DFT results

| compound | space group | case | method | remark | result | experimental value |
|---|---|---|---|---|---|---|
| NbRuO₄ | Cmmm | (100) biaxial strain, ε = +2.4% | DFT-PBE | - | lattice parameter along the a axis 6.572 Å; lattice parameter b 6.893 Å; unit-cell edge length c 3.119 Å; D_calc 6.063 g/cm3; average distance from each atom to its closest neighbor 2.021 Å; shortest O–X distance (X in the first shell) 2.004 Å | - |
| Zr₂HfSe₆ | P3̄m1 | - | DFT-PBEsol | - | formation energy per atom -1.02 eV atom⁻¹ | - |
| SnFe₄Hf₂C | P4/mmm | using the Ti₂Fe₄SnC cell parameters | DFT-PBEsol | doubtful | mean density of states in a window of roughly ±0.2 eV centred on EF 0.237 states/eV per atom | - |
| ThAsSe | P4/nmm | - | DFT-PBEsol | - | lowest zone-centre optic mode frequency (negative when imaginary) 59.11 cm^-1 | - |
| MnS | Cmc21 | - | DFT-PBEsol | - | cell volume per atom 19.3 Å3/atom | MnS (F-43m): volume = 21.95 Å³/atom (diffraction) |
| Zn₂Hg₃Cd₃Se₈ | Cmm2 | (001) biaxial strain, ε = +1.6% | PET-OMat-S (machine-learned potential) | without LO-TO splitting | maximum zone-center phonon frequency (no LO-TO splitting) 189 cm^-1 | - |
| MnTe | P6₃/mmc | - | DFT-PBEsol | - | lattice parameter along the a axis 3.972 Å; D_calc 7.167 g/cm3; average distance from each atom to its closest neighbor 2.767 Å; shortest Te–X distance (X in the first shell) 2.767 Å; distance from tellurium to the furthest atom in its first coordination sphere 2.767 Å | a = 4.132, c = 6.712 Å (NiAs type); MnTe (α, NiAs type, P63/mmc): density = 6.14 g/cm³ (from older lattice constants, X-ray lattice constants) |
| Hf3Zr2S10 | - | sheet | DFT-PBEsol | doubtful | electron effective mass m* 0.45 m0 | - |
| Li2CdSnS4 | Pmn21 | +3% biaxial strain in the (010) plane | HSE06@PBE | - | theoretical smallest valence-to-conduction band gap at the same k-point 2.712 eV | unstrained Li2CdSnS4 (orthorhombic, Pmn21): band gap = 3.26 eV |
| tetragonal BiOI | P4/nmm | - | DFT (LDA) | - | elastic constant C33 30.70 GPa; elastic constant C44 13.63 GPa; ν (Hill average) 0.251 | - |
| beta-Y₂Si₂O₇ | - | - | DFT-PBE | - | theoretical band gap 4.97 eV | - |
| LiKH₂O₂ | Pm | - | DFT-PBE | doubtful: it includes the strain energy of another functional's geometry | formation energy per atom -1.38 eV atom⁻¹ | - |